Computed values

| compound | space group | case | measured | theory | remark | result |
|---|---|---|---|---|---|---|
| CsKSeF6 | P312 | - | - | HSE06+BSE | - | binding energy of the lowest direct exciton 2.453 eV; energy of the lowest bright exciton 3.409 eV; onset of strong absorption (10 per μm) 3.337 eV; reflectance at 589 nm 5.201 %; refractive index at 589 nm 1.591 |
| monoclinic FeLa2MgO6 | No. 12 | at 4 GPa | - | HSE06 | - | magnetic moment 0.20 μB per atom |
| rhombohedral Cr2Ta5 | No. 166 | (0001)-plane biaxial strain: +1.5% | - | optB86b-vdW | - | density of states within about 0.2 eV of the Fermi level 1.071 states/eV per atom |
| Pt3TiTeSe7 | Cm | - | - | PET-MAD-S 1.6 (machine-learned potential) | doubtful: it includes the strain energy of another functional's geometry | formation energy -0.60 eV per atom |
| monoclinic Pt2SnHfSe8 | No. 12 | - | - | r2SCAN+rVV10 | - | volume 23.6 Å³ per atom |
| TbTe | Fm-3m | - | volume = 28.89 Å³/atom (diffraction) | PBEsol | - | volume 29.0 Å³ per atom |
| tetragonal Al2ZnTe4 | No. 111 | - | - | SCAN0 | - | computed band gap 3.18 eV |
| orthorhombic SnCdAu2S4 | No. 31 | - | - | PET-OMat-S (machine-learned potential) | - | formation energy -0.26 eV per atom |
| tetragonal Co5Pd4 | No. 139 | - | - | PET-OMat-S (machine-learned potential) | - | volume 13.0 Å³ per atom |
| trigonal Zn2Ag2Sr3Sb4 | No. 164 | +6.75% shear, axes [1-100] and [0001] | - | v2-sregTM | - | computed band gap 0.00 eV |
| trigonal Si5Ge6C | No. 156 | uniaxial strain ∥ [0001]: +1.5% | - | PBEsol | - | energy relative to the unstrained cell 2.319 meV/atom; uniaxial stress, positive in tension 2.552 GPa |
| trigonal Sn2BaTe3 | No. 164 | uniaxial strain ∥ [0001]: +1.2% | - | r2SCAN | - | energy relative to the unstrained cell 0.626 meV/atom; uniaxial stress, positive in tension 0.490 GPa |
| triclinic C16Cl8N2 | No. 2 | - | - | LDA | - | electron effective mass 4.06 electron masses |
| hexagonal ZrN | No. 189 | in the unit cell of ZrO | unstrained ZrN (cubic rocksalt, Fm-3m): bulk modulus = 249 GPa | PBEsol | - | bulk modulus 233 GPa |
| cubic Mo2Ta | No. 227 | - | - | PBEsol+SOC | - | density of states within about 0.2 eV of the Fermi level 1.050 states/eV per atom |
| trigonal Zn2HgPbSe4 | No. 156 | - | - | SCAN | doubtful: the cell isn't fully relaxed | formation energy -0.47 eV per atom |